Computed values

crystal	space group	case	theory	remark	result	experiment
Co2AlRu3Cu2	I4mm	-	DFT (LDA)	doubtful: it includes the strain energy of another functional's geometry	E_f 0.1 eV atom⁻¹	-
CsClF6	R-3m	-1% [11-20] uniaxial strain	hybrid DFT (HSE06)	-	theoretical band-gap energy 4.6 eV	-
Be3HgS3Se	P3m1	-	BLYP+U	-	harmonic average of the effective mass of holes over crystal directions 0.626 m_e; Hill-averaged shear modulus GH 39.36 GPa; Hill Young's modulus EH 98.31 GPa; single-crystal elastic constant C11 109.1 GPa; single-crystal elastic constant C12 37.98 GPa	-
Al5N2As3	Imm2	-	DFT (r2SCAN)	without LO-TO splitting	highest Γ-point phonon frequency 693 cm^-1	-
Sc3Ni2Zn	P4/mmm	-	DFT-PBEsol	-	E_f -0.5 eV atom⁻¹	-
InGaSTe2	Cc	-	DFT (LDA)	doubtful: it includes the strain energy of another functional's geometry	ΔE_mix vs. Cc Ga2STe2 and Cc In2STe2 2.385 meV/atom	-
MoPt2Cu	Pmmm	-	EAM (force field)	without LO-TO splitting	highest Γ-point phonon frequency 205 cm^-1	-
Rb3LuBr4Cl2	P-1	-	DFT (r2SCAN)	-	mean clamped-ion dielectric constant 2.564; polarization-averaged long-wavelength refractive index 1.601	-
Al4SiC4	P63mc	+1% uniaxial strain along [1-100]	DFT (r2SCAN)	-	mean atomic volume 11 Å³ per atom	unstrained Al4SiC4 (P63mc): volume = 11.20 Å³/atom (298 K, diffraction)
AgCNS	R3m	+1.5% [1-100] uniaxial strain	DFT-PBEsol	-	strain energy Es 0.194 meV/atom; stress along the uniaxial loading direction (positive for tension) 0.194 GPa	-
PdPtH6	R-3	(10-10) biaxial strain, ε = +0.8%	SevenNet-l3i5 (machine-learned potential)	-	lowest zone-center optical phonon frequency (negative if imaginary) -441.5 cm^-1	-
CuSiAsS	R3m	-	PET-OMAD-S (machine-learned potential)	-	E_f -0.3 eV atom⁻¹	-
ordered CaCuP0.5As0.5	P-6m2	-1.6% [1-100] uniaxial strain	DFT-PBEsol	without LO-TO splitting	highest Γ-point phonon frequency 297 cm^-1	-
NbIrCuAl	F-43m	-	DFT (LDA)	without LO-TO splitting	highest Γ-point phonon frequency 288 cm^-1	-
defect chalcopyrite manganese thiogallate	-	(001) biaxial strain, ε∥ = +3%, ε⊥ = 0	DFT-PBEsol	-	total magnetic moment per atom 0.7 μ_B/atom	-
Pb4SbSe2Br	I4/mmm	-	PET-OMAD-S (machine-learned potential)	-	mean atomic volume 30 Å³ per atom	-